First-principles data

ScGe₂SbS₅, nanosheet, +1% biaxial strain in its plane
functional: PBE
remark: doubtful
electron affinity χ: 5.61 eV

PtSn4 (Ccce), -1.5% biaxial strain in the (001) plane
functional: PBEsol
volume: 24.3 Å3/atom
experiment: unstrained PtSn4 (Ccce): volume 23.39 Å³/atom (diffraction)

YbReMnSb₂ (P3m1)
functional: MS2
remark: 4f moments left out
net spin moment: 0.60 μB/atom

MgLi (Pm-3m), on the lattice of MgAg
functional: PET-OMAD-S (machine-learned potential)
modulus of rigidity (Hill average): 20.86 GPa
modulus of elasticity (Hill average): 52.82 GPa
elastic stiffness constant C11: 50.86 GPa
elastic stiffness constant C12: 31.09 GPa
elastic stiffness constant C44: 34.20 GPa
Voigt-Reuss-Hill Poisson ratio ν_VRH: 0.266

Cr₂FeCoO₆ (R3), -1% biaxial strain in the (11-20) plane
functional: PBEsol
volume: 9.2 Å3/atom

Pb2NbZrO6 (P4/mmm), -4.5% biaxial strain in the (001) plane, other dimensions held
functional: PBE
density of states within about 0.2 eV of the Fermi energy: 0.323 states/eV per atom
strain energy: 84.41 meV per atom
mean biaxial stress (tension positive): -23.72 GPa

LiAg (Pm-3m), on the lattice of MgAg
functional: TPSS
density of states within about 0.2 eV of the Fermi energy: 0.297 states/eV per atom
average Fermi velocity: 10.12 10⁵ m/s

Fe₂CoNi (P2/m)
functional: r²SCAN
net spin moment: 2.05 μB/atom

GdYBi2 (R-3m), on the lattice of GdYSb2
functional: PBEsol+U
net spin moment: 1.76 μB/atom

beta-NiAl, +1.6% biaxial strain in the (110) plane
functional: EAM (force field)
remark: without LO-TO splitting
top zone-centre optical mode: 327 cm-1

CaF2 (Fm-3m), +2.4% biaxial strain in the (001) plane
functional: PET-OMat-S+D3(BJ) (machine-learned potential)
volume: 14.2 Å3/atom
experiment: unstrained CaF2 (Fm-3m): volume 13.50 Å³/atom (100 K, diffraction)

CaSO₄ (Cmcm)
functional: PBEsol
ρ: 2.727 g/cm3
mean NN distance: 1.619 angstrom
lattice constant a: 5.336 angstrom
b lattice parameter: 8.256 angstrom
c-axis lattice parameter: 7.528 angstrom
average Ca-site bond length (6 nearest neighbors): 2.359 angstrom
experiment: density 3 g/cm³ (298 K), a = 6.993, b = 6.242, c = 7.001 Å (diffraction, on the paper's own axes)

Nb₂CP (P6₃/mmc)
functional: r²SCAN
enthalpy of formation: -0.92 eV/atom

AlVO₄ (Cmmm), on the lattice of GaVO4
functional: r²SCAN
computed VBM–CBM gap: 0.56 eV

TaNb7N8 (Pmm2), +4.5% uniaxial strain along [010]
functional: PW91
density of states within about 0.4 eV of the Fermi energy: 0.188 states/eV per atom

WO3 (Pm-3m), -1.5% uniaxial strain along [110], other dimensions held
functional: PBE
softest optical mode frequency at q = 0 (negative if unstable): -291.6 cm-1